PrAg2In (Fm-3m): theory against experiment

Volume. Calculations give 22.6 Å³/atom with r2SCAN. Experiment gives 22.13 Å³/atom (diffraction).